When HfTi3Sn2C6 [P3m1] is calculated with B1WC, the calculated energy gap is 1.69 eV. We ran hybrid DFT (HSE06) on LaRhGe [I41md] and found that its calculated energy gap is 0.00 eV. We ran hybrid DFT (HSE06) on ottemannite (Sn2S3) (uniaxial strain ∥ [010]: +1.5%) and found that its calculated energy gap is 1.50 eV. As measured, unstrained Sn2S3 (Pnma) has a band gap of 1.1 eV (single crystal, XPS and inverse photoemission). When Ga4NP2As [Cm] ((001) biaxial strain, ε_∥ = +2.4%, ε_⊥ = 0) is calculated with hybrid DFT (HSE06), the calculated energy gap is 0.37 eV. We ran vdW-DF2 on Ba2YO4 [I4/mmm] (using the Ba2InO4 cell parameters) and found that its calculated energy gap is 0.00 eV. When ε-InSe [P-6m2] (uniaxial strain ∥ [0001]: +1.6%) is calculated with HSE06+D3, the calculated energy gap is 1.33 eV. In experiments on unstrained InSe (P-6m2), the band gap is 1.31 eV (4 K, near-band-edge photoluminescence peak). We ran hybrid DFT (HSE06) on MgAgAs [P4/nmm] and found that its calculated energy gap is 0.00 eV. When ordered Ge0.5Si2.5N4 [F-43m] is calculated with DD-r²SCANH, the calculated energy gap is 5.47 eV.